Ti4SnSbN2 (space group P-6m2) by r2SCAN -> cell volume per atom 15 A^3/atom
Ni5(PO4)4 (space group P-1) by r2SCAN+U -> cell volume per atom 11 A^3/atom
Zr4RhCu (space group P4/mmm) by r2SCAN -> cell volume per atom 19 A^3/atom
Pd4Cu2B (space group C2/m) by r2SCAN -> cell volume per atom 13 A^3/atom
Ca2NpPuP4 (space group P2/m) by r2SCAN -> cell volume per atom 24 A^3/atom
Mo3Cr3Ge2 (space group Pmm2) by r2SCAN -> cell volume per atom 14 A^3/atom
Cr2Rh3Ir3 (space group P-6m2) by r2SCAN -> cell volume per atom 14 A^3/atom
SrAl2Sn2 (space group I4/mmm) by r2SCAN -> cell volume per atom 27 A^3/atom
ZrTiAu2Ge4 (space group P4mm) by r2SCAN -> cell volume per atom 17 A^3/atom
Ca2RhCuIn (space group Imm2) by r2SCAN -> cell volume per atom 22 A^3/atom
cobaltous fluoride (CoF2) (space group P42/mnm) by r2SCAN+U -> cell volume per atom 12 A^3/atom; vs observed: volume = 11.69 Å³/atom (diffraction)
Fr2USe4 (space group I4/mmm) by r2SCAN+rVV10 -> cell volume per atom 38 A^3/atom
Hf4IrPt3 (space group Pmm2) by r2SCAN -> cell volume per atom 18 A^3/atom
YAuS2 (space group R-3m) by r2SCAN+rVV10 -> cell volume per atom 26 A^3/atom
Ba4Ca3 (space group I4/mmm) by r2SCAN -> cell volume per atom 57 A^3/atom
Y2Ni2Ga7Ge (space group I4mm) by r2SCAN -> cell volume per atom 17 A^3/atom